DFT results

## MoSeTe, sheet
HSE06@PBE results
calculated E_g^dir: 1.635 eV

## cubic BaTiO3 (Pm-3m)
GW (G0W0@PBEsol) results
calculated E_g^dir: 3.212 eV
lab value: band gap = 3.41 eV (thermal gap from high-temperature equilibrium conductivity (above 600 C), conductivity minimum vs PO2)

## O2Si (P6422), uniaxial strain ε = -0.5% along [11-20]
GGA-PBEsol results
calculated E_g^dir: 5.710 eV
lab value: unstrained O2Si (P42/mnm): optical gap = 8.75 eV (single crystal, 290 K, optical absorption threshold)

## anatase HfO2, P = 9 GPa
WC results
calculated E_g^dir: 4.612 eV
lab value: HfO2 (phase not stated) at ambient pressure: smallest direct gap = 5.9 eV

## tin germanide Sn3Ge5 (Pm), +4.5% [100]/[010] shear strain
PBEsol0 results
calculated E_g^dir: 1.070 eV

## ferroelectric LiO3Ta (R3c), -4.5% equibiaxial strain in (0001), other strain components zero
HSE06@PBE results
calculated E_g^dir: 5.971 eV
lab value: unstrained LiO3Ta (R3c): smallest direct gap = 4.9 eV (298 K)

## monoclinic Bi2O3, (010)-plane biaxial strain: -3%
AM05 results
calculated E_g^dir: 2.347 eV
lab value: unstrained Bi2O3 (β, tetragonal, P-421c): band gap = 2.58 eV

## GeO2Zn (R-3m)
r2SCAN meta-GGA results
calculated E_g^dir: 0.922 eV

## indium gallium nitride InGaN2 (P-4m2), +1% equibiaxial strain in (001), other strain components zero
r²SCAN+D4 results
calculated E_g^dir: 0.609 eV
lab value: In0.5Ga0.5N (alloy, wurtzite, P63mc): band gap = 1.75 eV (film, 295 K, optical absorption)

## N8Si3Zr3 (Imm2)
HSE06@PBE results
calculated E_g^dir: 2.487 eV

## Al4SSeTe2 (P3m1), P = 2 GPa
HSE06@PBE results
calculated E_g^dir: 1.917 eV

## La2ScAlO6 (I4/m), +1% biaxial strain in the (001) plane
GGA-PBE results
calculated E_g^dir: 3.655 eV

## Al2PSb (R3m), P = 2 GPa
LAK results
calculated E_g^dir: 1.065 eV

## Mo2SeTe3 (P3m1), +2.4% equibiaxial strain in (0001), other strain components zero
HSE06@PBE results
calculated E_g^dir: 1.157 eV

## scandium indium nitride ScInN2 (P4/mmm)
HSE06 hybrid DFT results
calculated E_g^dir: 2.116 eV

## indium aluminum nitride InAlN2 (P3m1), uniaxial strain ε = +2% along [0001]
GGA-PBE results
calculated E_g^dir: 0.703 eV
lab value: Al0.5In0.5N (alloy, wurtzite, P63mc): optical gap = 2.56 eV (film, sputtered on sapphire, degenerate n-type 10^20-10^21 cm-3, Burstein-Moss shifted)